Simulation summary

Formula  Symmetry  Functional  Remark  Result  lab value
BaCl2  P-62m, no. 189  r2SCAN+rVV10 shifted to the HSE06 gap  -  refractive index n (λ → ∞) 1.78; high-frequency relative permittivity 3.17; n at 589 nm 1.81; optical anisotropy Δn in the long-wavelength limit 0.016; birefringence at 589 nm 0.017; reciprocal dispersive power 46  BaCl2 (α, Pnma): refractive index 1.73 (at 589 nm)
Hf2IrCu  P4/mmm, no. 123  r²SCAN  -  imaginary dielectric function ε2 (interband only) at 3 eV 10; imaginary dielectric function ε2 (interband only) at 5 eV 14  -
L12 Ti3Al  -  r²SCAN  metallic, and in good metals electrons carry most of the heat  K/G 1.61; P-wave velocity VP 6.82 km/s; shear-wave speed cs 3.98 km/s; mean sound velocity vm 4.41 km/s; Debye characteristic temperature 515 K; lower limit of lattice thermal conductivity 1.3 W/(m·K)  Ti3Al (P63/mmc): Debye temperature 495 K (polycrystal, calorimetric, specific heat)
CoRuIr4  Cmc21, no. 36  r²SCAN  -  ρλ product along the least favorable axis 14.7 ×10⁻¹⁶ Ω m²  -